Ti3CN2 (001) [I4/mmm], film thickness 6.4 Å by DFT-r2SCAN -> work function 2.9 eV
Li2AuGa (110) [F-43m], film thickness 4.4 Å by DFT-PBEsol (remark: doubtful) -> work function 3.2 eV
PtCuSn2 (10-10) [P-3m1], film thickness 7.1 Å by DFT (LDA) -> work function 4.5 eV
TiNbN2 (11-20) [P-6m2], film thickness 8.8 Å by DFT-PBEsol (remark: doubtful) -> work function 3.6 eV
Hf4AgIn (100) [C2/m], film thickness 11.6 Å by DFT-PBE -> work function 3.9 eV
HfCoNiSi2 (100) [I-4m2], film thickness 3.7 Å by DFT-PBEsol -> work function 4.4 eV
ordered Mo0.5W0.5N (11-20) [P-6m2], film thickness 4.3 Å by rev-vdW-DF2 -> work function 4.6 eV
Cu3Sn (0001) [P6_3/mmc], film thickness 4.2 Å by DFT-PBEsol -> work function 4.5 eV
graphite (C) [P6_3/mmc], two-dimensional structure, 3 layers thick by DFT-HSE06 -> work function 4.4 eV [experiment: C (graphene, P63/mmc): work function = 4.34 eV (monolayer, film)]
HfTiGeSi3, (100) film, about 9 Å thick (on the ordered crystal's own axes), with Pt for the outermost Ge by DFT-r2SCAN -> work function 4.1 eV
TiMo6 (110) [C2/m], film thickness 8.6 Å by DFT-r2SCAN -> work function 4.3 eV
TaMoS4 [Pmmn], two-dimensional structure, number of layers: 1 by r2SCAN+rVV10 -> work function 6.1 eV
orthorhombic InS (010) [Pnnm], film thickness 10.7 Å by DFT-PBEsol -> work function 4.4 eV
CaF2-type NiSi2 (110), film thickness 7.6 Å by revPBE -> work function 4.4 eV [experiment: NiSi2 (Fm-3m): work function = 5.03 eV]
WMo2C3 (010) [Cm], film thickness 7.2 Å by DFT-PBEsol -> work function 4.5 eV
BiSbTe3, Si substituting for Bi in a sheet, 25% Si by r2SCAN+D3(BJ) -> work function 5.1 eV
Co2NiSi6 (10-10) [P-3m1], film thickness 6.5 Å by DFT (LDA) -> work function 4.9 eV
LaPt2GeSi, (010) film, about 11 Å thick ({100} on the underlying tetragonal axes) by DFT-PBE -> work function 4.0 eV
CoSe (11-20) [P6_3/mmc], film thickness 8.9 Å by DFT-PBE -> work function 4.8 eV
NiGe, (001)-oriented film, thickness of about 9 Å, with substitution of the outermost Ge by Al by DFT-PBE -> work function 4.0 eV
CsCl-type LaHg [Pm-3m], (110) surface, 5.5 Å film by DFT-PBE -> work function 3.0 eV
TiNiSi2, (001) film, about 10 Å thick (on the ordered crystal's own axes), with Zr for the outermost Ti by DFT-PBEsol -> work function 3.1 eV
ZrTiSe2Te2, I substituting for Se (next to 2 Ti and 1 Zr) in a sheet, 8.33% I by DFT-PBE (remark: doubtful) -> work function 4.9 eV
CaGa2 [P63/mmc], (11-20) surface, 6.8 Å film by DFT-r2SCAN -> work function 3.9 eV
Ti, (0001)-oriented film, ~12 Å thick by WC -> work function 4.5 eV
TaVN2 (11-20) [P-6m2], film thickness 7.2 Å by DFT-PBE -> work function 4.3 eV
PtCu3 [Pm-3m], (111) surface, 8.6 Å film by DFT-PBE -> work function 5.0 eV
InGaSb2 [Cm], (010) surface, 5.7 Å film by DFT-PBEsol -> work function 4.4 eV
ZrTa2Si6 (001) [C222], film thickness 13.4 Å by DFT-PBE -> work function 4.1 eV
ZrSiS [P4/nmm], (100) surface, 16.0 Å film by TPSS -> work function 4.5 eV
B1 ZrN (110), film thickness 9.7 Å by DFT-r2SCAN -> work function 2.7 eV [experiment: ZrN (Fm-3m): work function = 3.9 eV]
TiVS2 [Pmc21], (010) surface, 5.8 Å film by DFT-PBEsol -> work function 3.0 eV